{"formula": "La2NiO4", "sg": "Cmce", "xc": "r2SCAN+U", "remark": "without LO-TO splitting", "highest-frequency Γ mode without LO–TO splitting [cm-1]": 691}
{"formula": "Li2ZnGeO4", "sg": "Pc", "xc": "r2SCAN meta-GGA", "remark": "without LO-TO splitting", "highest-frequency Γ mode without LO–TO splitting [cm-1]": 751}
{"formula": "rhombohedral Sr₆BiAl(BO₃)₆", "sg": "R-3", "xc": "r2SCAN meta-GGA", "remark": "without LO-TO splitting", "highest-frequency Γ mode without LO–TO splitting [cm-1]": 1342}
{"formula": "orthorhombic Mg₂CdSe₃", "sg": "Cmc2₁", "xc": "r2SCAN meta-GGA", "remark": "without LO-TO splitting", "highest-frequency Γ mode without LO–TO splitting [cm-1]": 288}
{"formula": "orthorhombic MnGaGeO₅", "sg": "Pnnm", "xc": "r2SCAN+U", "remark": "without LO-TO splitting", "highest-frequency Γ mode without LO–TO splitting [cm-1]": 907}
{"formula": "perovskite YScO₃", "xc": "PBE0", "remark": "without LO-TO splitting", "highest-frequency Γ mode without LO–TO splitting [cm-1]": 674}
{"formula": "orthorhombic Al₂VO₅", "sg": "Cmcm", "xc": "r2SCAN+U", "remark": "without LO-TO splitting", "highest-frequency Γ mode without LO–TO splitting [cm-1]": 911}
{"formula": "SrMgF4", "sg": "Cmc21", "xc": "r2SCAN+rVV10", "remark": "without LO-TO splitting", "highest-frequency Γ mode without LO–TO splitting [cm-1]": 534}
{"formula": "LaAs2", "sg": "P21/c", "xc": "HSE06 hybrid DFT", "remark": "without LO-TO splitting", "highest-frequency Γ mode without LO–TO splitting [cm-1]": 236}
{"formula": "orthorhombic Bi₂TeO₆", "sg": "Cmce", "xc": "r2SCANh", "remark": "without LO-TO splitting", "highest-frequency Γ mode without LO–TO splitting [cm-1]": 845}
{"formula": "Li7NbO6", "sg": "R3", "xc": "r2SCANh", "remark": "without LO-TO splitting", "highest-frequency Γ mode without LO–TO splitting [cm-1]": 752}
{"formula": "Ti3GeO8", "sg": "C222", "xc": "HSE06 hybrid DFT", "remark": "without LO-TO splitting", "highest-frequency Γ mode without LO–TO splitting [cm-1]": 844}
{"formula": "orthorhombic Gd₄Mo₄O₁₁", "sg": "Pbam", "xc": "r2SCAN+U", "remark": "without LO-TO splitting", "highest-frequency Γ mode without LO–TO splitting [cm-1]": 672}
{"formula": "tetragonal SrSnO₃", "xc": "r2SCANh", "remark": "without LO-TO splitting", "highest-frequency Γ mode without LO–TO splitting [cm-1]": 793}
{"formula": "orthorhombic Li₂CdGeO₄", "sg": "Pmn2₁", "xc": "r2SCANh", "remark": "without LO-TO splitting", "highest-frequency Γ mode without LO–TO splitting [cm-1]": 790}
{"formula": "YSbSe3", "sg": "Pnma", "xc": "r2SCAN+rVV10", "remark": "without LO-TO splitting", "highest-frequency Γ mode without LO–TO splitting [cm-1]": 220}
{"formula": "orthorhombic TiGeO₄", "sg": "Cmmm", "xc": "r2SCANh", "remark": "without LO-TO splitting", "highest-frequency Γ mode without LO–TO splitting [cm-1]": 846}
{"formula": "zircon-type TbCrO₄", "xc": "r2SCAN+U", "remark": "without LO-TO splitting", "highest-frequency Γ mode without LO–TO splitting [cm-1]": 897}
{"formula": "orthorhombic Ca₂HfO₄", "sg": "Pbam", "xc": "r2SCAN0", "remark": "without LO-TO splitting", "highest-frequency Γ mode without LO–TO splitting [cm-1]": 687}
{"formula": "trigonal Ba₄Nb₂O₉", "sg": "P-3c1", "xc": "r2SCAN meta-GGA", "remark": "without LO-TO splitting", "highest-frequency Γ mode without LO–TO splitting [cm-1]": 730}
{"formula": "CaGa2O4", "sg": "Pna21", "xc": "r2SCANh", "remark": "without LO-TO splitting", "highest-frequency Γ mode without LO–TO splitting [cm-1]": 779}
{"formula": "K2NiF4-type CaNdAlO₄", "sg": "I4mm", "xc": "HSE06 hybrid DFT", "remark": "without LO-TO splitting", "highest-frequency Γ mode without LO–TO splitting [cm-1]": 755}
{"formula": "tetragonal AgIn₂AsS₂", "sg": "I-4m2", "xc": "HSEsol", "remark": "without LO-TO splitting", "highest-frequency Γ mode without LO–TO splitting [cm-1]": 308}
{"formula": "orthorhombic In₂TiO₅", "sg": "Pnma", "xc": "r2SCANh", "remark": "without LO-TO splitting", "highest-frequency Γ mode without LO–TO splitting [cm-1]": 829}
{"formula": "MnNb2O6", "sg": "Pbcn", "xc": "r2SCAN+U", "remark": "without LO-TO splitting", "highest-frequency Γ mode without LO–TO splitting [cm-1]": 863}
{"formula": "orthorhombic GdGaO₃", "sg": "Pnma", "xc": "r2SCAN meta-GGA", "remark": "without LO-TO splitting", "highest-frequency Γ mode without LO–TO splitting [cm-1]": 672}
{"formula": "xenotime-type LuAsO₄", "xc": "r2SCAN meta-GGA", "remark": "without LO-TO splitting", "highest-frequency Γ mode without LO–TO splitting [cm-1]": 890, "experimental value": "highest zone-centre phonon = 905 cm⁻¹ (polarised Raman)"}
{"formula": "orthorhombic Ta₂O₅", "sg": "Pmmn", "xc": "r2SCANh", "remark": "without LO-TO splitting", "highest-frequency Γ mode without LO–TO splitting [cm-1]": 1019}
{"formula": "monoclinic ZrO₂", "xc": "r2SCAN meta-GGA", "remark": "without LO-TO splitting", "highest-frequency Γ mode without LO–TO splitting [cm-1]": 748, "experimental value": "highest zone-centre phonon = 757 cm⁻¹ (monoclinic, highest Raman-active mode, Raman spectroscopy)"}
{"formula": "monoclinic SiSe₂", "sg": "P2₁/c", "xc": "r2SCAN+D4", "remark": "without LO-TO splitting", "highest-frequency Γ mode without LO–TO splitting [cm-1]": 496, "experimental value": "SiSe2 (bulk chain structure of edge-sharing tetrahedra, Ibam): highest zone-centre phonon = 515 cm⁻¹ (Raman)"}
{"formula": "orthorhombic ZnHf₂O₅", "sg": "Cmcm", "xc": "HSE06 hybrid DFT", "remark": "without LO-TO splitting", "highest-frequency Γ mode without LO–TO splitting [cm-1]": 736}
{"formula": "Al2SbP", "sg": "I-42d", "xc": "HSEsol", "remark": "without LO-TO splitting", "highest-frequency Γ mode without LO–TO splitting [cm-1]": 430}